compound & symmetry & system & theory & remark & result & expt. \\
\hline
Ti$_2$Se$_3$ & R$\bar{3}$m & - & rVV10 & - & volume 21.2 Å³ per atom & - \\
Rb$_2$IrBr$_5$ & P4/mmm & constrained to the Cs$_2$IrBr$_5$ lattice & PBEsol & - & density of states within about 0.2 eV of the Fermi level 0.913 states/eV per atom & - \\
HfAgGe2 & P4/nmm & - & AM05 & - & volume 17.4 Å³ per atom & - \\
ZrSiC$_2$ & Pmm2 & - & LDA & doubtful & mean Fermi velocity 5.759 10⁵ m/s & - \\
alpha-TeO2 & P41212 & +2% biaxial strain in the (001) plane & PBEsol & - & hole mass (harmonic mean over directions) 2.175 m_e; median energy of the optical transitions 5.457 eV; energy relative to the unstrained cell 2.613 meV/atom; mean in-plane stress, positive in tension 1.671 GPa & - \\
SnIBr$_2$ & C2/m & - & TASK & doubtful & mean electron effective mass 1.90 electron masses & - \\
ZnAs2Te & R3m & - & rev-vdW-DF2 & - & formation energy -0.07 eV per atom & - \\
Li$_2$Ge$_4$O$_9$ & Pca2$_1$ & - & WC & doubtful: it includes the strain energy of another functional's geometry & formation energy -1.72 eV per atom & - \\
cubic perovskite SrNbO3 & Pm-3m & +1.6% biaxial strain in the (111) plane & r2SCAN & - & lattice constant a 4.060 Å; density 5.673 g/cm³; mean distance to the nearest neighbour 2.192 Å; shortest distance from Sr to its first shell of neighbours 2.841 Å; longest distance from Sr to its first shell of neighbours 2.901 Å; strain normal to the (111) plane -1.604 % & unstrained SrNbO3 (cubic perovskite, Pm-3m): a = 4.02 Å \\
Sr3Ga2As4 & C2/c & - & r2SCAN & - & mean electron effective mass 0.34 electron masses & - \\
VNi$_7$Ge$_2$ & I4/mmm & - & r2SCAN & - & density of states within about 0.2 eV of the Fermi level 0.433 states/eV per atom & - \\
RuCuAl4 & C2/m & - & MS-B86bl & doubtful: it includes the strain energy of another functional's geometry & formation energy -0.39 eV per atom & - \\
IrTeBr & P3m1 & - & rev-vdW-DF2 & without LO-TO splitting & highest zone-center phonon frequency 219 cm⁻¹ & - \\
In$_2$AlP$_3$ & Cm & - & SevenNet-0 (machine-learned potential) & - & volume 24.3 Å³ per atom & - \\
In6NP3As2 & Pm & - & r2SCAN & - & formation energy -0.25 eV per atom & - \\
Y$_2$Ga$_2$Se & R$\bar{3}$m & (0001)-plane biaxial strain: +3%, cell clamped out of plane & r2SCAN & - & mean distance to the nearest neighbour 2.811 Å; shortest distance from Ga to its first shell of neighbours 2.526 Å; longest distance from Ga to its first shell of neighbours 2.526 Å & - \\